## Sr2AgTl [P21/m]
HSE06 results
volume: 35.2 A^3/atom

## BaPdAgBiSb [Pma2], at 6 GPa
PET-OMat-S (machine-learned potential) results
volume: 25.0 A^3/atom

## monoclinic Rb2AgTlF6 [C2/m, No. 12], uniaxial strain ε = +1% along [100]
HSE06 results
volume: 18.8 A^3/atom

## rhombohedral ordered Rb1.5KLi0.5Sb [R-3m, No. 166]
PBEsol results
volume: 38.6 A^3/atom

## V2CO [P63/mmc]
HSE06 results
volume: 9.0 A^3/atom

## rhombohedral TlLaIn2Cl6 [R3, No. 146]
AM05 results
volume: 36.3 A^3/atom

## W3S2Se2Te2 [P3m1]
r2SCAN+D3(BJ) results
volume: 21.7 A^3/atom

## cubic SiSe2 (silicon(IV) selenide) [Pa-3, No. 205]
rev-vdW-DF2 results
volume: 19.9 A^3/atom
experiment: SiSe2 (Ibam): volume = 28.28 Å³/atom (diffraction)